NaFeAs [P4/nmm] was studied in r²SCAN, where its largest atom-resolved magnetic moment equals 2.96 μB, its net magnetization equals 0.00 T and its energetic preference for ferromagnetism over the lowest-lying alternative ordering equals -271.9 meV per magnetic atom. In experiments on NaFeAs (P4/nmm), the ordered moment is 0.28 μB (powder, for Fe, 23Na NMR lineshape at low temperature).